Simulation summary

Calculations on NiTa₂O₆ [P4₂/mnm] with revPBE+D3 (remark: D3 may have made this false; in its own antiferromagnetic order) yield a net spin moment of 0.00 μB per atom. Calculations on CsCl-type LuIr with optB86b-vdW yield a net spin moment of 0.00 μB per atom. Calculations on millerite (NiS) [R3m] with r2SCAN+D3 (remark: D3 may have made this false; in its own antiferromagnetic order) yield a net spin moment of 0.00 μB per atom. Calculations on UB4 [P4/mbm] with r2SCAN+D3 (remark: in its own antiferromagnetic order) yield a net spin moment of 0.00 μB per atom. Calculations on AlB2-type MnB₂ with r2SCAN0 (remark: in its own antiferromagnetic order) yield a net spin moment of 0.00 μB per atom. As measured, it has a saturation moment per atom of 0.19 μB (per Mn atom, corrected for Mn3B4 impurity). With revPBE+D3, we obtain for C15 SmRh₂ (remark: 4f moments left out) a net spin moment of 0.00 μB per atom. Measurements on it find a saturation moment per atom of 0.177 μB (cubic Laves). With revPBE+D3, we obtain for GdFeO3 [Pnma] (remark: in its own antiferromagnetic order) a net spin moment of 0.00 μB per atom. As measured, it has a saturation moment per atom of 0.0098 μB (orthoferrite, in a saturating field, weak ferromagnetic moment of canted antiferromagnet). Calculations on FePS₃ [C2/m] with B3LYP (remark: it relaxed far from the starting structure; in its own antiferromagnetic order) yield a net spin moment of 0.00 μB per atom. With r2SCANh, we obtain for TiOCl [Pmmn] (remark: in its own antiferromagnetic order) a net spin moment of 0.00 μB per atom. Calculations on dolerophanite (Cu₂O(SO₄)) with DFT-LDA (remark: in its own antiferromagnetic order) yield a net spin moment of 0.00 μB per atom. Measurements on CuS0.5O2.5 (alloy, C2/m) find a saturation moment per atom of 0.0575 μB (along b, 1.5 K, neutron diffraction). Calculations on Cr₂₃C₆ [Fm-3m] with r²SCAN yield a net spin moment of 0.06 μB per atom. Calculations on MnGeO₃ [Pbca] with PBE0 (remark: in its own antiferromagnetic order) yield a net spin moment of 0.00 μB per atom. With B3LYP, we obtain for B2 TiFe a net spin moment of 0.00 μB per atom. With r2SCAN+U+rVV10, we obtain for α-CoI2 [P-3m1] (remark: in its own antiferromagnetic order) a net spin moment of 0.00 μB per atom. With LAK, we obtain for spinel CdFe₂O₄ [Fd-3m] (remark: in its own antiferromagnetic order) a net spin moment of 0.00 μB per atom. Calculations on ZrAu₂ [I4/mmm] with PBE+D3 yield a net spin moment of 0.00 μB per atom. With rVV10, we obtain for CsOs₂O₆ [Fd-3m] a net spin moment of 0.00 μB per atom. Calculations on A15 V₃Ga with vdW-DF-cx yield a net spin moment of 0.00 μB per atom. Calculations on orthorhombic LaFeO₃ with DFT-LDA yield a net spin moment of 0.52 μB per atom. When it is measured, the saturation moment per atom is 0.0088 μB (orthorhombic perovskite, single crystal, in a saturating field, weak ferromagnetic moment of canted antiferromagnet, bulk). Calculations on EuB₆ [Pm-3m] with GGA-PBEsol (remark: in its own antiferromagnetic order) yield a net spin moment of 0.00 μB per atom. When it is measured, the saturation moment per atom is 1 μB (cubic hexaboride). With GGA-PBE, we obtain for Cu₂MnIn [Fm-3m] a net spin moment of 0.93 μB per atom. In the lab, it shows a saturation moment per atom of 1 μB. Calculations on Cr₂SiO₄ [Fddd] with PBE0 (remark: in its own antiferromagnetic order) yield a net spin moment of 0.00 μB per atom. Calculations on VMoO₅ [P4/n] with optB88-vdW (remark: in its own antiferromagnetic order) yield a net spin moment of 0.00 μB per atom. Calculations on Fe₂B₂O₅ [P-1] with r2SCAN+D3 (remark: D3 may have made this false; in its own antiferromagnetic order) yield a net spin moment of 0.00 μB per atom. Calculations on MnWO4 [P2/c] with optB86b-vdW (remark: in its own antiferromagnetic order) yield a net spin moment of 0.00 μB per atom. With GGA-PBE, we obtain for β-Nb₃Br₈ (remark: in its own antiferromagnetic order) a net spin moment of 0.00 μB per atom. Calculations on cubic perovskite KMnF₃ [Pm-3m] with HSE06+D3 (remark: in its own antiferromagnetic order) yield a net spin moment of 0.00 μB per atom. Calculations on YbFe₂O₄ [R-3m] with revPBE yield a net spin moment of 0.07 μB per atom. With rVV10, we obtain for NaYbP₂S₆ [P-1] a net spin moment of 0.10 μB per atom. Calculations on Pd2TiIn [Fm-3m] with vdW-DF-cx yield a net spin moment of 0.00 μB per atom. Calculations on AlB2-type UB₂ with B3LYP (remark: in its own antiferromagnetic order) yield a net spin moment of 0.00 μB per atom. Calculations on Ni₃TeO₆ [R3] with rev-vdW-DF2 yield a net spin moment of 0.20 μB per atom.